1. Tm₃Pt₄ [R-3]: r2SCAN (remark: 4f moments left out) net magnetic moment 0.00 μB per atom
2. MgBeTe2 [I-42d], interstitial F: r2SCAN+rVV10, against HSE06's band edges defect's acceptor level, above the valence-band top 0.53 eV, defect's deepest level, from the nearer band edge 0.53 eV
3. CaSn₄Te₅ [I4/m]: r2SCAN+rVV10 density 5.99 g/cm³, cohesive energy 3.45 eV/atom
4. wolframite-type NiMoO₄ [P2/c]: HSE06 calculated least direct gap 3.50 eV, density 5.73 g/cm³, energy above competing phases 27 meV/atom [observed: band gap = 1.7 eV (polycrystal, 295 K, optical reflectance edge)]
5. Ga₂Te₃ [Cc], start: r²SCAN: GW (G₀W₀@r2SCAN) calculated band gap 1.59 eV [observed: Ga2Te3 (sphalerite type, F-43m): band gap = 1.1 eV]
6. B2 ZrCo [Pm-3m], (110) surface: PET-MAD adsorption energy of whole H2O by a learned potential, which relaxed the structures -1.06 eV
7. YAl₇N₈ [Cm], neutral missing Al atom (VAl): r2SCAN change of the net moment by a vacancy 1 μB
8. HgCdS₂ [I-42d], (1 0 1)-oriented surface: r2SCAN+rVV10 surface energy 0.55 J/m²
9. Ag₂TeBr₆ [R-3]: the RPA on parting layers (on PBEsol's orbitals, with r2SCAN+D4's spacing and relaxation) exfoliation energy by the RPA 12.1 meV/Å²
10. Cs₆K₃AlSb₄ [P6₃/mmc], (10-11)-oriented surface: r2SCAN+rVV10 surface energy 0.34 J/m²
11. As₄Se₄ [P2₁/c]: an optimally tuned hybrid with spin-orbit coupling calculated band gap 2.13 eV [observed: As4Se4 (amorphous): optical gap = 1.55 eV (298 K, photon energy where absorption coefficient is about 8 cm-1, optical transmission)]
12. CaSmGa [P63/mmc], (10-13) surface: r2SCAN work function 3.04 eV
13. KAgBiCl5 [C2/c]: DD-r2SCANH with spin-orbit coupling excess of the least direct gap over the band gap by DD-r2SCANH 0.00 eV
14. BaAu₃Bi₃ [P6₃/m], neutral missing Bi atom (VBi): r2SCAN change of the net moment by a vacancy 0.00 μB
15. zircon-type ScAsO4 [I41/amd]: HSE06 calculated least direct gap 6.09 eV, density 4.42 g/cm³, energy above competing phases -114 meV/atom
16. Na₄AgCl₅ [Immm]: a fit to the RPA's screening (on r2SCAN's bands) inverse range of the screening 1.28 Å⁻¹
17. Ag₃CuS₂ [I4₁/a]: HSE06 calculated band gap 1.89 eV [observed: Ag3CuS2 (tetragonal, I41/amd): band gap = 1.05 eV (298 K, direct, approximate value)]
18. Sc₃Si [P4₂/n], (1 2 0)-oriented surface: RPBE adsorption energy of whole N2 in RPBE -3.18 eV
19. AgHg2AlSe4 [I-42m]: r2SCAN+rVV10, harmonic lowest optical phonon at Γ (negative if imaginary) by r2SCAN 13 cm⁻¹, highest phonon at Γ without the LO shift by r2SCAN 349 cm⁻¹, lowest phonon among the waves that double the cell (negative if imaginary) by r2SCAN -3 cm⁻¹, top of the phonon spectrum by r2SCAN 364 cm⁻¹
20. ZnN2H4Te [P21], scheme: MBD-FI, parts: layers: HSE06 without dispersion (on r2SCAN+rVV10's structures) exfoliation energy in HSE06 without a dispersion term 7.9 meV/Å²
21. Mg₂Rh₅GeB₂ [P4/mbm], (1 1 0)-oriented surface: r2SCAN adsorption energy of H by r2SCAN -0.63 eV, adsorption energy of S by r2SCAN -1.604 eV, adsorption energy of H less that of S by r2SCAN 0.97 eV
22. Sc₁₁Os₄ [Fm-3m]: r2SCAN shear modulus 31 GPa, Young's modulus 84 GPa
23. SrNd₂Se₄ [I-42d], (3 2 1)-oriented surface: r2SCAN+rVV10 surface energy 0.81 J/m²
24. Li₂ZnF₄ [C2/m]: HSE06 calculated least direct gap 7.67 eV